Simulation summary

Crystal; Symmetry; Functional; Mean atomic volume [Å³/atom]; lab value
Cs2Ga2Cl3F3; R3m; PET-MAD-S 1.6+D3(BJ) (machine-learned potential); 24; -
body-centered cubic sodium; -; SCAN; 38; volume = 39.49 Å³/atom (293 K, diffraction)
ordered InSe0.5S0.5; No. 11; PBE+D3(BJ); 24; -
Fe4NiPd3B8; Cm; MACE-MPA-0 (machine-learned potential); 9; -
chalcopyrite silver aluminum selenide; -; MACE-MPA-0 (machine-learned potential); 25; volume = 23.83 Å³/atom (diffraction)
ordered K0.5Na0.5InTe2; No. 97; r²SCAN; 34; -
MnP-type nickel monosilicide; -; SevenNet-l3i5 (machine-learned potential); 12; volume = 12.09 Å³/atom (diffraction)
cubic perovskite potassium nickel trifluoride; -; GGA-PBEsol; 13; -
LaAlO3; I4/mcm; PET-OMat-S (machine-learned potential); 11; LaAlO3 (Pm-3m): volume = 11.08 Å³/atom (diffraction)
IrPd; No. 123; GGA-PBEsol; 14; -
ordered MoS1.5Se0.5; No. 11; PBE+D3(BJ); 18; -
chalcopyrite CdSiAs2; I-42d; LDA; 23; -
GeSiO4; Pmn21; SevenNet-l3i5 (machine-learned potential); 9; -
titanium orthosilicate; No. 3; MACE-MPA-0 (machine-learned potential); 16; -
CdScInO4; R3m; GGA-PBE; 14; -
WCr2P3; P-6m2; GGA-PBEsol; 13; -